First-principles data

Calculations on tetragonal Y-Pd-Pb compound Y₂Pd₂Pb [No. 127] with PBEsol yield an atomic volume of 22 Å³/atom. When Y2Pd2Pb (P4/mbm) is measured, the volume is 21.95 Å³/atom (diffraction).

With PET-OMat-S (machine-learned potential), we obtain for orthorhombic Fe-Mn-Pd-Ni compound FeMnPdNi [No. 47] (uniaxial strain ε = -2% along [010]) an atomic volume of 13 Å³/atom.

With MACE-MPA-0 (machine-learned potential), we obtain for orthorhombic ScLaO₃ an atomic volume of 14 Å³/atom. Experimentally, ScLaO3 (Pnma) has a volume of 13.31 Å³/atom (diffraction).

With PBEsol, we obtain for trigonal ScInAl₂N₄ (scandium indium aluminum nitride) [No. 156] ((10-10) in-plane biaxial strain of -3%) an atomic volume of 12 Å³/atom.

With PBEsol, we obtain for tetragonal BaMn₂Sb₂ (barium manganese antimonide) [No. 139] (uniaxial strain ε = -2.4% along [110]) (remark: not the ground state) an atomic volume of 25 Å³/atom.

Calculations on trigonal SrAl₂Si₂ (strontium aluminum silicide) [No. 164] with PW91 yield an atomic volume of 23 Å³/atom.

With PET-MAD-S 1.6 (machine-learned potential), we obtain for CsCl-type HgLa [No. 221] an atomic volume of 30 Å³/atom. When it is measured, the volume is 28.25 Å³/atom (diffraction).

With LDA, we obtain for orthorhombic ordered In₀.₅Al₀.₅P [No. 26] an atomic volume of 22 Å³/atom.

With bond-order (force field), we obtain for tetragonal ordered Cd₀.₅Zn₀.₅Te [No. 115] (uniaxial strain ε = -1.5% along [100]) an atomic volume of 30 Å³/atom.

With PBE, we obtain for cubic C [No. 227] an atomic volume of 6 Å³/atom. Experiment gives C (Fd-3m) a volume of 5.67 Å³/atom (283 K, diffraction).

Calculations on HfPb [Pm-3m] with PBEsol yield an atomic volume of 23 Å³/atom.

With SevenNet-0 (machine-learned potential), we obtain for trigonal ScIn₄GaN₆ (scandium indium gallium nitride) [No. 156] ((0001) in-plane biaxial strain of +1.5%) an atomic volume of 15 Å³/atom.

Calculations on hexagonal YScO₃ (yttrium scandium oxide) [No. 194] (uniaxial strain ε = +1.6% along [1-100]) with MACE-MPA-0 (machine-learned potential) yield an atomic volume of 14 Å³/atom.

With PBEsol, we obtain for trigonal RuNbN₂ (ruthenium niobium nitride) [No. 156] (at 10 GPa) an atomic volume of 11 Å³/atom.

Calculations on tetragonal CsAgO (cesium silver oxide) [No. 139] (uniaxial strain ε = -0.75% along [100]) with CHGNet 0.3.0 (machine-learned potential) yield an atomic volume of 28 Å³/atom. Measurements on unstrained CsAgO (I4/mmm) find a volume of 26.96 Å³/atom (diffraction).

With PET-OMat-S (machine-learned potential), we obtain for MnFePtNi5 [Immm] an atomic volume of 12 Å³/atom.

With LDA, we obtain for orthorhombic In₂GaP₃ (indium gallium phosphide) [No. 44] an atomic volume of 23 Å³/atom.

Calculations on InAl5P6 [Cm] with PBE yield an atomic volume of 22 Å³/atom.

Calculations on Li2La2Ti3O10 [I4/mmm] (at 4 GPa) with PBEsol yield an atomic volume of 11 Å³/atom.

With SevenNet-l3i5 (machine-learned potential), we obtain for orthorhombic PdNiGe₂ (palladium nickel germanide) [No. 26] (uniaxial strain ε = -1.5% along [010]) an atomic volume of 15 Å³/atom.

With r2SCAN, we obtain for tetragonal NbO₂ (niobium oxide) [No. 141] ((110) in-plane biaxial strain of -0.5%) an atomic volume of 12 Å³/atom. As measured, unstrained NbO2 (I41/a) has a volume of 11.68 Å³/atom (diffraction).

With rigid-ion Morse (force field), we obtain for cubic Sr₇CaZr₈O₂₄ (strontium calcium zirconium oxide) [No. 221] an atomic volume of 14 Å³/atom.

Calculations on orthorhombic SiO₂ [No. 70] with SevenNet-l3i5 (machine-learned potential) yield an atomic volume of 14 Å³/atom. As measured, SiO2 (P3221) has a volume of 12.56 Å³/atom (298 K, diffraction).

With PBE, we obtain for LuYAl2O6 [P4/mmm] an atomic volume of 10 Å³/atom.